Calculated properties

| Crystal | Space group | Case | Method | Cell volume per atom [Å³ per atom] | measured |
|---|---|---|---|---|---|
| solid hydrogen peroxide (HO) | P41212 | - | HSE06+D3 | 7.7 | volume 8.24 Å³/atom (diffraction) |
| InAgCu$_4$ | Cmmm | - | OFR2 | 13.7 | - |
| Ti2MoAlN2 | Imm2 | at 8 GPa | r²SCAN+SOC | 11.5 | - |
| GeSi$_6$C | P3m1 | - | PBEsol | 17.8 | - |
| IrCuK$_2$H$_6$ | P$\bar{3}$m1 | - | MACE-MPA-0 (machine-learned potential) | 14.1 | - |
| Te$_2$Se | P6$_3$mc | +1% uniaxial deformation along [1$\bar{1}$00] | LDA | 28.9 | - |
| ScAlIn | F-43m | - | WC | 22.2 | - |
| AlGa$_6$AsSb$_6$ | Imm2 | -0.5% uniaxial deformation along [100] | HISS+SOC | 27.4 | - |